formula, space group, theory, remark, result, measured
MgCu2GeTe4, "I-42m, tetragonal", DFT-HSE06, -, theoretical direct gap E_g^dir 0.92 eV, -
polar orthorhombic zirconia, -, DFT-HSE06, -, theoretical direct gap E_g^dir 5.64 eV; theoretical band gap in the presence of spin-orbit coupling 5.49 eV, "ZrO2 (monoclinic, P21/c): smallest direct gap = 5.3 eV (electron energy loss spectroscopy); ZrO2 (phase not stated): band gap = 5.8 eV (indirect)"
silver orthoborate, "R-3c, rhombohedral", r2SCAN+rVV10, -, theoretical direct gap E_g^dir 1.31 eV, -
Na2In2GeS6, Cc, HSE06+D3, -, theoretical direct gap E_g^dir 3.38 eV; calculated density 3.41 g cm⁻³; energy above the convex hull of competing phases 18 meV per atom, "band gap = 3.17 eV (powder, 298 K, UV-vis diffuse reflectance), density = 3.256 g/cm³ (monoclinic, from X-ray cell)"
GaAg2BS4, "I-4, tetragonal", DFT-HSE06, -, theoretical direct gap E_g^dir 2.95 eV; theoretical band gap in the presence of spin-orbit coupling 2.80 eV, -
ordered Cd0.75Zn0.25S, "I-42m, tetragonal", DFT-r2SCAN, -, theoretical direct gap E_g^dir 1.73 eV, -
Al2(CN2)3, R-3c, HSEsol, -, theoretical direct gap E_g^dir 4.20 eV; calculated density 2.51 g cm⁻³; energy above the convex hull of competing phases 100 meV per atom, -
MgCdSn2P4, I-4, DFT-HSE06, -, theoretical direct gap E_g^dir 1.72 eV, -
δ-strontium metasilicate, -, DFT-HSE06, -, theoretical direct gap E_g^dir 6.19 eV, -
Na5AlO4, Pbca, r2SCAN0, -, theoretical direct gap E_g^dir 5.39 eV; calculated density 2.65 g cm⁻³; energy above the convex hull of competing phases -3 meV per atom, -
Sn2Te5, "C2/m, monoclinic", DFT-HSE06, -, theoretical direct gap E_g^dir 0.81 eV, -
BaHo2O4, Pnma, DFT-HSE06, 4f levels left out, theoretical direct gap E_g^dir 4.77 eV; theoretical band gap in the presence of spin-orbit coupling 4.75 eV, -